According to r2SCAN, triclinic NiMo11Si24 (P1) has a calculated band gap of 0.00 eV.

At the r²SCANh level, triclinic Al8Ga7LuAs8P8 (P1) shows a magnetic moment of 0.00 μB/atom.

According to r²SCAN, against HSE06's band edges, beryllium in an interstitial position (Be_i) in tetragonal TiPtSr2O6 (I4/m) has a defect's donor level, below the conduction-band bottom of 0.62 eV and a defect's deepest level, from the nearer band edge of 0.62 eV.

At the r2SCAN level, hexagonal Eu3H (30-31) (P6_3/mcm) shows a work function of 2.62 eV.

According to r²SCAN+rVV10, La12Sn5S28 (P1) has a magnetic moment of 0.00 μB/atom.

At the HSE06 level, orthorhombic lithium carbide (Li2C2) (Immm) shows a magnetic moment of 0.00 μB/atom.

According to the study of doping limits (r²SCAN+rVV10, against HSE06's band edges), tetragonal Hg2GeSe4 (I-4) has a n-type doping limit below the conduction-band bottom of -0.34 eV, a p-type doping limit above the valence-band top of 0.31 eV and a lower doping limit of -0.34 eV.

According to r²SCAN+rVV10, tetragonal Zr3Y2Si4 (001) (P4_12_12) has a surface energy of 1.93 J/m2.

At the r2SCAN level, cubic OsLaNaH6 (F-43m) shows a bulk modulus of 64 GPa.

According to r2SCAN, tetragonal Ga5PtTm (112) (P4/mmm) has a work function of 4.38 eV.

According to r2SCAN, orthorhombic NiMg2Sc (Cmcm) has a bulk modulus of 60 GPa.

At the HSE06 level, rhombohedral Ti3MnSe6 (R-3) shows a calculated band gap of 0.49 eV.

At the r2SCAN level, tetragonal Pd6HfGe (P4/mmm) shows a magnetic moment of 0.00 μB/atom.

According to r2SCAN, orthorhombic Cr5B6 (Cmmm) has a shear modulus of 218 GPa and a Young's modulus of 509 GPa.

According to a learned potential, on slabs that it relaxed and DFT didn't, triclinic Ti5O8 (P1) has a mean surface energy of the equilibrium shape, from slabs that a learned potential relaxed and DFT didn't of 1.54 J/m², a share of the equilibrium shape on its main form of face, from slabs that a learned potential relaxed and DFT didn't of 18 %, a flatness of the equilibrium shape, from slabs that a learned potential relaxed and DFT didn't of 1.005, an elongation of the equilibrium shape, from slabs that a learned potential relaxed and DFT didn't of 1.06 and a sphericity of the equilibrium shape, from slabs that a learned potential relaxed and DFT didn't of 0.93.

At the derived from HSE06 and from a hydrogen-like model (on r²SCAN's band mass) level, a lithium-on-beryllium substitution (LiBe) in monoclinic ordered BeSiAs0.5P1.5 (C2) shows a distance of the dopant's acceptor level from the nearer band edge of 0.06 eV.

At the r2SCAN level, a neutral missing oxygen atom (VO) in monoclinic Al2Ge2O7 (C2/c) shows a change of the net moment by a vacancy of 0.00 μB.

At the r2SCAN level, cubic Al2Ni6Gd3 (Im-3m) shows a volume of 16.1 Å³/atom. Experimentally, Al2Ni6Gd3 (Im-3m) has a volume of 16.43 Å³/atom (diffraction).

At the r2SCAN level, monoclinic Hf5O2N5 (C2/m) shows a formation energy of -2.35 eV/atom.

At the RPBE level, orthorhombic Ag5Pd6Sb (113) (Pmmm) shows an adsorption energy of O by RPBE of 1.81 eV.

According to r2SCAN, a neutral Ru vacancy in YNiRuGe2 (I-4m2) (Ru-rich) has a formation energy of 0.38 eV.

According to r2SCAN, TiMnIr2 (Fm-3m) has a magnetic moment of 1.23 μB/atom.

At the r2SCAN level, La3Ir2 (R-3) shows a magnetic moment of 0.00 μB/atom.

According to a search for surface states (r²SCAN), chalcopyrite cadmium tin phosphide (I-42d) (remark: may differ on a face or cut of like energy) has a calculated reach of empty surface states into the gap of 0.00 eV, a calculated reach of filled surface states into the gap of 0.00 eV and a calculated part of the gap that surface states fill of 0.00 eV.